Calculations on MgHgI4 (P21/m) with MS2 yield a harmonic average of the effective mass of holes over crystal directions of 0.660 m_e.
Calculations on the (010) surface plane of ordered Hf0.5Zr0.5O2 (P21/m) (d_slab = 5.4 Å) with PBE yield a calculated smallest valence-to-conduction band gap at the same k-point of 3.014 eV.
With PBEsol, we obtain for the (110) surface plane of AlPdScZn (F-43m) (d_slab = 11.3 Å) (remark: doubtful: it includes the strain energy of another functional's geometry) a surface formation energy of 1.42 J m⁻².
With PET-OMat-S (machine-learned potential), we obtain for C-site N (site 3 of 6) in C6Si5Ta (P3m1) (1 out of 24) a substitution energy E_sub of -1.15 eV.
Calculations on ordered GaAs0.75P0.25 (P-43m) with PET-MAD-S 1.6 (machine-learned potential) yield a vt (polycrystal) of 2.911 km s⁻¹ and a Debye temperature from elastic wave velocities of 341.9 K.
Calculations on phosphorus(III) iodide (R-3) with PET-OMAD-S+D3(BJ) (machine-learned potential) yield a heat of formation of -0.47 eV atom⁻¹. Measurements on PI3 (hexagonal, P63) find a formation enthalpy of -10.9 kcal/mol, or -0.118 eV/atom (298 K).
With PBEsol, we obtain for an atomically thin sheet of orthorhombic germanium(II) sulfide (1-layer) an electron affinity χ of 3.43 eV. When GeS (Pnma) is measured, the electron affinity is 4.11 eV (photoemission ionisation energy minus band gap).
With PBE, we obtain for the (11-20) surface plane of CdI2-type palladium ditelluride (d_slab = 8.1 Å) a mean density of states in a window of roughly ±0.2 eV centred on EF of 0.554 states/eV per atom.
Calculations on a neutral interstitial O atom in face-centered cubic palladium (27-atom supercell, referenced to the pure elements) with PW91 (remark: doubtful: it includes the strain energy of another functional's geometry) yield a ΔEf of 1.97 eV.
With LDA, we obtain for the (110) surface of ZrTiSi4 (F222) (8.6 Å film) a work function Φ of 4.20 eV.
Calculations on a neutral Ga vacancy (next to 3 As and 1 P) in In3Ga2P3As2 (Cm) (30-atom cell) with HSE06 (remark: doubtful: the k-mesh, or the interpolation on it, may be too coarse) yield a total spin magnetic moment of the cell of 0.009 μB and a highest spin moment of any atom of 0.058 μB.
With PBE+D3(BJ), we obtain for an atomically thin sheet of PTe2TiZr (C2/m) (number of layers: 2) a mean density of states in a window of roughly ±0.2 eV centred on EF of 0.466 states/eV per atom.
Calculations on Bi2Sb4Se2Te7 (C2/m) with PBE+D3(BJ) yield a calculated energy band gap of 0.00 eV.
Calculations on Ga-site Si in CuAu-ordered GaAs0.5Sb0.5 (1 out of 16) with PBEsol yield a calculated occupied-unoccupied gap of 0.000 eV.
Calculations on a neutral Ge vacancy (4-fold site) in gamma-trigermanium tetranitride (periodic cell with 28 atoms) with LDA yield a calculated largest Eg near the Fermi energy of 1.502 eV and a calculated occupied-unoccupied gap of 0.216 eV.
Calculations on the (11-20) surface plane of Al6LuTh (P-6m2) (d_slab = 15.7 Å) with r²SCAN yield a surface formation energy of 1.39 J m⁻².
With PET-OMAD-S (machine-learned potential), we obtain for the (001) surface of ZrPtSi (Pnma) (15.1 Å film) a surface formation energy of 2.37 J m⁻².
Calculations on the (100) surface plane of ordered MgSn0.5Si0.5N2 (I-4) (d_slab = 7.1 Å) with PBEsol yield a work function Φ of 5.42 eV.
With LDA, we obtain for the (110) surface plane of thortveitite-type YPS (d_slab = 16.1 Å) an IP of 6.51 eV.
Calculations on Al2InO6Sc (R3) with LDA yield a volume of 9.7 Å^3/atom.
Calculations on the (110) surface plane of chalcopyrite CGSe (d_slab = 5.9 Å) with r2SCAN+D3(BJ) yield an IP of 5.49 eV.
Calculations on ordered VS1.5Se0.5 (P3m1) with PBE+D3(BJ) yield a lattice parameter along the a axis of 3.180 Å and a lattice parameter c of 11.78 Å.
With PBE, we obtain for a neutral In vacancy in BF4InTe (F-43m) (periodic cell with 28 atoms) a mean radial displacement of the defect's first coordination shell (positive outward) of 0.047 Å and a largest displacement of a host atom of 0.189 Å.
Calculations on PdNiGeSi (Pmm2) with PBEsol (remark: without LO-TO splitting) yield a top zone-centre optical mode of 294 cm^-1.